Simulation summary

According to r2SCAN+rVV10, CaV₂O₆ (calcium metavanadate) (I4/mmm, no. 139) has a B_0 of 61 GPa. Experimentally, CaV2O6 (C2/m) has a bulk modulus of 49.1 GPa (powder, high-pressure synchrotron X-ray diffraction).
At the r²SCAN level, the (130) surface plane of ThAuH (thorium gold hydride) (Cmcm, no. 63) shows a γ_surf of 1.17 J/m².
According to r²SCAN, a (0001)-oriented rocksaline MgWN₂ surface has an ionization energy of 3.68 eV.
According to derived from HSE06, and from the study of self-trapping (r2SCAN, with the carrier's self-interaction removed), with any spin-orbit correction, BaLa2O4 (R3m) has a theoretical bandgap with any SOC correction, minus the depth of the hole polaron level of 2.75 eV.
According to r²SCAN, the Nb-Tc-Ir compound Nb₅Tc₄Ir (P4/mmm, no. 123) has a shear modulus of 100 GPa and an elastic modulus (E) of 265 GPa.
According to r2SCAN+U, NaCaMg4Cr4Si5O20(AsO4) (I-4c2) has a calculated density of 3.93 g/cm3 and a signed distance to the hull of all other phases (positive above) of 47 meV per atom.
According to r²SCAN, Ti₁₈S₁₉ (titanium sulfide) (Cm, no. 8) has an average surface energy of the equilibrium crystal shape of 1.02 J/m², a percentage area of the main crystallographic form in the equilibrium habit of 51 %, a Wulff shape flatness of 1.95, an elongation of the Wulff polyhedron of 1.22, an equilibrium morphology sphericity of 0.80 and an energy of formation of a 5 nm nanocrystal of -1.480 eV per atom.
According to r²SCAN, GdAg24AlRh6F48 (P-1) (remark: the magnetic order is undecided) has a total magnetic moment per atom of 0.09 μ_B/atom.